Calculations on TiTaRuCu (F-43m) (at 6 GPa) with DFT (PBE) (remark: without LO-TO splitting) yield a highest optical phonon frequency at Γ of 229 cm-1.

Calculations on PtNi₆CuAl₈ (Pmmm, No. 47) with PET-OMat-S (machine-learned potential) (remark: without LO-TO splitting) yield a highest optical phonon frequency at Γ of 367 cm-1.

Calculations on niobium monohydride (I4/mmm, No. 139) (+0.75% biaxial strain in the (001) plane) with DFT (r2SCAN) (remark: without LO-TO splitting) yield a highest optical phonon frequency at Γ of 1751 cm-1.

Calculations on GeSnO₃ (Amm2, No. 38) with DFT (PBE) (remark: without LO-TO splitting) yield a highest optical phonon frequency at Γ of 658 cm-1.

Calculations on barium monosulfide (P6₃/mmc, No. 194) (+2.4% uniaxial strain along [1-100]) with DFT (PBE) (remark: without LO-TO splitting) yield a highest optical phonon frequency at Γ of 233 cm-1. In the lab, unstrained BaS (Fm-3m) shows a highest zone-centre phonon of 150 cm⁻¹ (infrared reflection TO mode).

Calculations on SiTe2 (Ibam) with PET-MAD-S 1.6+D3(BJ) (machine-learned potential) (remark: without LO-TO splitting) yield a highest optical phonon frequency at Γ of 416 cm-1.

Calculations on rock-salt InN (Fm-3m) (+0.8% uniaxial strain along [001]) with DFT (PBE) (remark: without LO-TO splitting) yield a highest optical phonon frequency at Γ of 261 cm-1. Measurements on InN (F-43m) find a highest zone-centre phonon of 457 cm⁻¹ (film, Raman scattering).

Calculations on Hg₂AsBr (R3̄m, No. 166) with DFT (PBE) (remark: without LO-TO splitting) yield a highest optical phonon frequency at Γ of 113 cm-1.

Calculations on CoSbS (P213) (-1.6% biaxial strain in the (001) plane) with MACE-MPA-0+D3(BJ) (machine-learned potential) (remark: without LO-TO splitting) yield a highest optical phonon frequency at Γ of 350 cm-1.

Calculations on Ga₃AlP₃Sb (Pmm2, No. 25) with DFT (LDA) (remark: without LO-TO splitting) yield a highest optical phonon frequency at Γ of 420 cm-1.

Calculations on LaPtSb (P6̄m2, No. 187) with PET-MAD-S 1.6 (machine-learned potential) (remark: without LO-TO splitting) yield a highest optical phonon frequency at Γ of 184 cm-1.

Calculations on litharge (plumbous oxide) (-1% biaxial strain in the (001) plane) with DFT (LDA) (remark: without LO-TO splitting) yield a highest optical phonon frequency at Γ of 449 cm-1.